Computed values

Q: What does BEEF-vdW give for Co5Mn2 (C2/m) (on the lattice of Co5Pd2)?
A: The computed band gap is 0.00 eV.

Task: estimate the HSE12 result for the W-Ru-Co compound W2Ru5Co (Amm2, no. 38).
Answer: N(E) within ~0.2 eV of EF 0.470 states/eV per atom

Task: estimate the PBEsol result for SmTlTe2 (samarium thallium telluride) (R-3m, no. 166).
Answer: a-axis lattice constant 4.484 Å, unit-cell edge length c 23.47 Å, mass per unit volume 7.438 g/cm3 and avg. NN distance rNN 3.189 Å
When it is measured, a = 4.52, c = 24.24 Å (α-NaFeO2 type) and the density is 7.08 g/cm³ (α-NaFeO2 type, X-ray density).

Task: estimate the PBEsol+SOC result for HfTiCoSi2 (hafnium titanium cobalt silicide) (I-4m2, no. 119).
Answer: N(E) within ~0.2 eV of EF 0.977 states/eV per atom, largest single-site spin moment (m_max) 0.570 μ_B and max. abs. orbital moment on a single atom 0.025 μ_B

Q: What does r2SCAN give for BaMnNa2O8P2 (P-3m1, no. 164)?
A: The average electron effective mass is 0.87 m_e.

Q: What does optPBE-vdW give for C6H4BrNO (P21) (at 3 GPa)?
A: The computed band gap is 0.76 eV.

Q: What does CHGNet 0.3.0 (machine-learned potential) give for Ga5P3As2 (C2) (-3% biaxial strain in the (010) plane)?
A: The strain energy is 5.916 meV atom⁻¹ and the mean in-plane stress (negative in compression) is -1.383 GPa.

Task: estimate the r²SCAN+SOC result for PoY (P63/mmc, no. 194).
Answer: atomic volume 31.9 Å3/atom
In the lab, PoY (Fm-3m) shows a volume of 30.53 Å³/atom (diffraction).